compound & space group & system & functional & remark & result & measured \\
\hline
α-GeSe & Pnma & sheet, 3 layers & rev-vdW-DF2 & - & mean nearest-neighbour distance 2.565 Å; thickness between the outermost atoms 13.68 Å; average spacing between adjacent layers 5.544 Å & - \\
GaAlO3 & Cc & (010) surface, 5.6 Å film & r2SCAN+rVV10 & doubtful: it includes the strain energy of another functional's geometry & surface formation energy 1.30 J/m² & - \\
gallium aluminum nitride Ga$_2$AlN$_3$ & Imm2, No. 44 & neutral point defect $\mathrm{Ga_{Al}}$, 30 atoms/cell & GGA-PBEsol & - & theoretical largest spacing between adjacent energy levels near the Fermi level 2.319 eV; theoretical energy gap between occupied and unoccupied states 2.319 eV & Ga2AlN3 (alloy, P63mc): band gap = 4.09 eV (film, photoluminescence peak) \\
scandium niobium oxide ScNbO$_4$ & Pc, No. 7 & - & GGA-PBEsol & - & harmonic average of the effective mass of holes over crystal directions 3.562 mₑ & - \\
WMoSe2Te2 & Pmn21 & sheet, 3 layers & PET-MAD-S 1.6+D3(BJ) (machine-learned potential) & - & cleavage energy 0.48 J/m² & - \\
scandium indium aluminum nitride ScInAl$_2$N$_4$ & Pm, No. 6 & - & LDA & - & highest phonon frequency at q = 0 for the cell used in the calculation 717.5 cm-1; formation energy referenced to the Pmn21 phases of InAlN$_2$ and ScAlN$_2$ 19.96 meV per atom & - \\
hafnium iron germanide HfFeGe & P31m, No. 157 & neutral point defect $\mathrm{V_{Ge}}$ (next to 3 Fe and 6 Hf), 27 atoms/cell & GGA-PBE & doubtful & near-Fermi-level density of states (DOS, window half-width ≈ 0.4 eV) 0.752 states/eV per atom; DOS spin polarization near E$_F$ -8.62 %; total spin moment m$_s$ of the cell 1.768 Bohr magnetons; largest local magnetic moment (spin contribution) 1.127 Bohr magnetons & - \\
W$_3$MoSe$_7$Te & P3m1, No. 156 & neutral point defect $\mathrm{Te_{i}}$, 36 atoms/cell & GFN1-xTB (tight binding) & doubtful: the cells may differ in a second way, such as a distortion that only some of them made, so their differences needn't come from the stated change & theoretical energy gap between occupied and unoccupied states 0.000 eV & - \\
Sn & P63/mmc & (0001) surface, 7.7 Å film, hydrogen-capped & RPBE & - & conduction band minimum below the vacuum level 4.29 eV & - \\
lithium nitride Li$_3$N & P6/mmm, No. 191 & point defect $\mathrm{C_{N}}$, biaxial ε$_∥$ = +1% on (0001), doping level 1/8 & MACE-MPA-0 (machine-learned potential) & - & substitution energy 3.60 eV & - \\
Sc2InN3 & P-3m1 & (10-10) surface, 11.2 Å film & GGA-PBEsol & - & surface formation energy 2.92 J/m² & - \\
Al$_2$NP & R3m, No. 160 & point defect $\mathrm{Ga_{Al}}$ (4-fold site), on 1 of 14 sublattice sites & GGA-PBE & - & lattice parameter a 3.481 Å; unit-cell edge length c 17.50 Å; mean shortest interatomic distance from the doping site 2.015 Å; volumetric strain based on volume per atom 0.185 % & - \\
KLaC$_2$O$_6$ & Cm, No. 8 & (010)-oriented surface, 10.4 Å slab & GGA-PBEsol & - & theoretical band-gap energy 4.12 eV & - \\
potassium sodium silver selenide KNaAg$_2$Se$_2$ & Cm, No. 8 & - & PBE+D3 & doubtful: it includes the strain energy of another functional's geometry & formation energy referenced to the C2/m phases of KAg$_3$Se$_2$ and KNa$_3$Se$_2$ -2.040 meV per atom & - \\
Hg4SeS3 & P-43m & neutral S vacancy, 32-atom cell & PBE+D3(BJ) & - & theoretical largest spacing between adjacent energy levels near the Fermi level 0.537 eV; theoretical energy gap between occupied and unoccupied states 0.537 eV & - \\
hafnium titanium silicide HfTiSi$_4$ & F222, No. 22 & - & GGA-PBEsol & - & V/N 14.8 Å³ per atom & - \\